{"compound": "ZrW3Si4", "space_group": "No. 25", "method": "PET-OMat-S (machine-learned potential)", "remark": "doubtful: it relaxed to a cell whose proportions differ from the given one's by over 8%", "softest optical mode frequency at q = 0 (negative if unstable) [cm⁻¹]": 44.60}
{"compound": "V12AlSn3", "space_group": "No. 47", "system": "(100) in-plane biaxial strain of +0.75%", "method": "r2SCAN", "cell volume per atom [Å^3/atom]": 15}
{"compound": "HfSSe", "space_group": "No. 10", "system": "uniaxial strain ∥ [001]: -1%", "method": "PET-OMat-S+D3(BJ) (machine-learned potential)", "softest optical mode frequency at q = 0 (negative if unstable) [cm⁻¹]": 58.91}
{"compound": "rock-salt HfC", "space_group": "No. 225", "system": "(110) in-plane biaxial strain of +1%", "method": "MS2", "electronic density of states near the Fermi level (within about 0.2 eV) [states/eV per atom]": 0.133}
{"compound": "ordered W0.5Mo0.5Si2", "space_group": "No. 12", "system": "+2.25% (001) biaxial strain, out-of-plane dimension fixed", "method": "PBEsol", "electronic density of states near the Fermi level (within about 0.2 eV) [states/eV per atom]": 0.113}
{"compound": "ordered CdS0.8Te0.2", "space_group": "No. 160", "system": "uniaxial strain ∥ [0001]: +0.75%", "method": "PBEsol", "strain energy Es [meV/atom]": 0.234, "longitudinal stress in uniaxial tension (+) or compression (−) [GPa]": 0.488}
{"compound": "hcp Ag", "system": "(0001) in-plane biaxial strain of -1.5%", "observed": "unstrained Ag (P63/mmc): volume = 17.81 Å³/atom (diffraction)", "method": "PET-OMat-S (machine-learned potential)", "cell volume per atom [Å^3/atom]": 18}
{"compound": "Ba2PbSn3O9", "space_group": "No. 123", "system": "uniaxial strain ∥ [100]: +3%", "method": "HSE06@PBE", "computed Eg [eV]": 2.5}
{"compound": "SnPtS4", "space_group": "P-3m1", "method": "PBE+D3(BJ)", "static dielectric constant": 17}
{"compound": "ordered Ga0.625Al0.375Se", "space_group": "No. 156", "method": "vdW-DF-cx", "remark": "doubtful: it includes the strain energy of another functional's geometry", "ΔEf [eV per atom]": -0.7}
{"compound": "γ-InSe", "space_group": "No. 160", "system": "(0001) in-plane biaxial strain of -0.5%", "observed": "unstrained InSe (rhombohedral, R3m): a = 4 Å (X-ray diffraction), density = 5.53 g/cm³", "method": "PBE+D3(BJ)", "unit-cell parameter a [Å]": 4.018, "lattice parameter c [Å]": 25.01, "density [g cm⁻³]": 5.521, "mean NN distance [Å]": 2.658, "d_min(In–first shell) [Å]": 2.657, "longest In–neighbour distance in the first coordination sphere [Å]": 2.792}
{"compound": "K4CuCrS4", "space_group": "No. 23", "method": "LDA", "ΔEf [eV per atom]": -1.0}
{"compound": "Na2Ti8CrO19", "space_group": "No. 12", "method": "r2SCAN", "highest spin moment of any atom [Bohr magnetons]": 2.210}
{"compound": "rutile SnO2", "observed": "volume = 11.92 Å³/atom (diffraction)", "method": "rigid-ion Morse (force field)", "cell volume per atom [Å^3/atom]": 12}
{"compound": "Ni2CuSn", "space_group": "No. 216", "observed": "Ni2CuSn (Fm-3m): volume = 13.05 Å³/atom (diffraction)", "method": "r2SCAN", "cell volume per atom [Å^3/atom]": 13}
{"compound": "Hf5Ge3", "space_group": "No. 193", "observed": "a = 7.865 Å (polycrystal, powder X-ray diffraction)", "method": "r2SCAN", "unit-cell parameter a [Å]": 7.943, "lattice parameter c [Å]": 5.524, "density [g cm⁻³]": 12.22, "mean NN distance [Å]": 2.728, "d_min(Hf–first shell) [Å]": 2.717, "longest Hf–neighbour distance in the first coordination sphere [Å]": 3.480}